Simulation summary

revPBE+D3 run on CsBi4Te6 (space group C2/m, #12) finished: computed band gap = 0.38 eV [experimental value: band gap = 0.1 eV (powder, 295 K, infrared diffuse reflectance)]